Computed values

SrThCl6 (R-3), +0.75% shear strain between [11-20] and [0001] by r²SCAN+D4 -> min. optical phonon freq. at Γ (imag. as negative) 49.92 cm-1, one-third of the trace of the high-frequency dielectric tensor 2.819, orientationally averaged refractive index in the long-wavelength limit 1.679
Al2GaN2As (P3m1) by PBEsol -> min. optical phonon freq. at Γ (imag. as negative) 69.00 cm-1
BN (boron nitride) (Fmm2) by rVV10 -> min. optical phonon freq. at Γ (imag. as negative) 748.4 cm-1
HfZr3B4 (Cm) by PET-OMAD-S (machine-learned potential) -> min. optical phonon freq. at Γ (imag. as negative) 147.2 cm-1
In7P6Sb (R3m) by SevenNet-l3i5 (machine-learned potential) -> min. optical phonon freq. at Γ (imag. as negative) 26.62 cm-1
MgNb2Ni3 (P4/mmm) by PBEsol -> min. optical phonon freq. at Γ (imag. as negative) 96.79 cm-1
21R-silicon carbide (R3m) by r²SCAN -> min. optical phonon freq. at Γ (imag. as negative) 129.2 cm-1, one-third of the trace of the high-frequency dielectric tensor 6.598, orientationally averaged refractive index in the long-wavelength limit 2.569, Δn (ne − no) 0.035; vs experiment: SiC (21-layer polytype, R3m): size of the birefringence = 0.0382 (doped, at 584 nm, interference fringes in a prism); SiC (phase not stated): electronic permittivity = 6.7 (approximate); SiC (α, wurtzite, P63mc): refractive index = 2.7 (at 420 nm, close to bandgap wavelength)
Ga4NP2Bi (Pmm2) by r²SCAN (remark: doubtful: the cell may not be fully relaxed) -> min. optical phonon freq. at Γ (imag. as negative) 45.06 cm-1
KInO2 (P6_3/mmc) by PET-OMAD-S (machine-learned potential) -> min. optical phonon freq. at Γ (imag. as negative) 52.45 cm-1, κl,avg (300 K) 8.141 W/(m·K), phonon thermal conductivity κph in the plane normal to c at 300 K 10.20 W/(m·K), κL along the c axis at 300 K 4.025 W/(m·K), directionally averaged lattice thermal conductivity at 300 K without isotope scattering 8.183 W/(m·K)
Li2Cu2TiS4 (I-42m) by PBEsol -> min. optical phonon freq. at Γ (imag. as negative) 86.92 cm-1, one-third of the trace of the high-frequency dielectric tensor 6.035, κl,avg (300 K) 3.979 W/(m·K), phonon thermal conductivity κph in the plane normal to c at 300 K 4.971 W/(m·K), κL along the c axis at 300 K 1.996 W/(m·K), directionally averaged lattice thermal conductivity at 300 K without isotope scattering 4.002 W/(m·K)
Ti2PdSi2 (Immm) by HSE06 -> min. optical phonon freq. at Γ (imag. as negative) 146.3 cm-1
MgSe (P42/mnm) by PBEsol -> min. optical phonon freq. at Γ (imag. as negative) 23.91 cm-1, κl,avg (300 K) 6.538 W/(m·K), phonon thermal conductivity κph in the plane normal to c at 300 K 5.951 W/(m·K), κL along the c axis at 300 K 7.710 W/(m·K), directionally averaged lattice thermal conductivity at 300 K without isotope scattering 6.751 W/(m·K)
Cu4Al3GaGe4 (I4mm) by r²SCAN -> min. optical phonon freq. at Γ (imag. as negative) 44.19 cm-1
SrAg2Ga2 (I4/mmm) by r²SCAN (remark: doubtful) -> min. optical phonon freq. at Γ (imag. as negative) 35.63 cm-1
SrCoZn6 (P4/mmm) by PET-OMat-S (machine-learned potential) -> min. optical phonon freq. at Γ (imag. as negative) 46.00 cm-1
Ti2CuGe (P4/mmm), +1% biaxial strain parallel to (001) by HSEsol -> min. optical phonon freq. at Γ (imag. as negative) 122.3 cm-1
Ba2LaFeO6 (Fm-3m), with the lattice vectors of Ba2ScFeO6 by LC-ωPBE -> min. optical phonon freq. at Γ (imag. as negative) 33.52 cm-1
Sr4BaS5 (I4/mmm), with the lattice vectors of Sr4PbS5 by PBEsol -> min. optical phonon freq. at Γ (imag. as negative) 45.34 cm-1, one-third of the trace of the high-frequency dielectric tensor 5.015, orientationally averaged refractive index in the long-wavelength limit 2.240, Δn (ne − no) -0.004
L10 NiFe, +1% biaxial strain parallel to (110) by LDA -> min. optical phonon freq. at Γ (imag. as negative) 204.2 cm-1
NS2O (P-1), pressure: 6 GPa by PET-OMAD-S+D3(BJ) (machine-learned potential) -> min. optical phonon freq. at Γ (imag. as negative) 52.89 cm-1
ZnHgSe2 (P3m1), with the lattice vectors of CdHgSe2 by SevenNet-l3i5 (machine-learned potential) -> min. optical phonon freq. at Γ (imag. as negative) 25.49 cm-1
BeGaAlTe4 (I-4), -0.8% biaxial strain parallel to (001) by HSE06 -> min. optical phonon freq. at Γ (imag. as negative) 72.05 cm-1
PtAg3 (Pm-3m), +1% biaxial strain parallel to (111) by PET-OMAD-S (machine-learned potential) -> min. optical phonon freq. at Γ (imag. as negative) 109.2 cm-1
PbBe2ZnSe4 (Pm) by PBEsol -> min. optical phonon freq. at Γ (imag. as negative) 34.60 cm-1